NaAlI4 (Pnma): theory against experiment

Volume. Calculations give 39.61 Å³/atom with r²SCAN+rVV10. Experiment gives 41.29 Å³/atom (diffraction).